Computed values

## Sn3CuAu2 (space group P6_3/mmc, #194)
rev-vdW-DF2 results
remark: doubtful: it includes the strain energy of another functional's geometry
ΔEf: -0.1 eV atom⁻¹

## InGaAlP3 (space group Cm)
PET-OMat-S+D3(BJ) (machine-learned potential) results
lowest zone-center optical phonon frequency (negative if imaginary): 51.51 1/cm

## PtPdGe (space group Pm, #6), (010) biaxial strain, ε = -1.6%
GGA-PBE results
V/N: 16 Å^3/atom

## Mo2NbTi (space group C2/m, #12)
GGA-PBEsol results
V/N: 16 Å^3/atom

## CaLi2SiO4 (space group P3_121, #152), +2.4% [0001] uniaxial strain, lateral dimensions fixed
PET-OMat-S (machine-learned potential) results
energy relative to the unstrained structure: 3.689 meV atom⁻¹
longitudinal stress in uniaxial tension (+) or compression (−): 4.374 GPa

## AlIn5P5As (space group P3m1, #156), [1-100] axis strained uniaxially by +1.6%
GGA-PBEsol results
conduction-band effective mass: 0.05 mₑ

## Bi2LaO4Cl (space group P4/mmm, #123), shear strain of +2.25% between the [110] and [001] directions
r²SCAN results
remark: without LO-TO splitting
top zone-centre optical mode: 517 1/cm

## trigonal Te (space group P3121)
PBE+D3 results
V/N: 33 Å^3/atom
measured: volume 33.77 Å³/atom (diffraction)

## AgNi (space group P-6m2, #187)
PET-OMat-S (machine-learned potential) results
second-order elastic constant C44: 38.61 GPa

## TiVSi2 (space group Pmmm)
r²SCAN results
polycrystalline transverse sound velocity: 3.697 km/s
Debye characteristic temperature from elastic data: 517.0 K

## Al5GaPAs5 (space group Cm, #8)
GFN1-xTB (tight binding) results
Debye characteristic temperature from elastic data: 331.4 K

## WGeSi (space group I4mm)
r²SCAN results
mean density of states in a window of roughly ±0.2 eV centred on EF: 0.123 states/eV per atom

## Cu3Zn7 (space group C2, #5)
PET-OMat-S (machine-learned potential) results
remark: without LO-TO splitting
top zone-centre optical mode: 225 1/cm

## α-GeTe (space group R3m)
GW (G0W0 from PBEsol) results
theoretical Eg (direct): 0.554 eV

## Co4RuSi10 (space group R-3m, #166), [0001] axis strained uniaxially by -3%
LAK results
mean density of states in a window of roughly ±0.4 eV centred on EF: 0.358 states/eV per atom

## AlGa2BSb4 (space group Pm, #6)
MACE-MPA-0 (machine-learned potential) results
lowest zone-center optical phonon frequency (negative if imaginary): 44.73 1/cm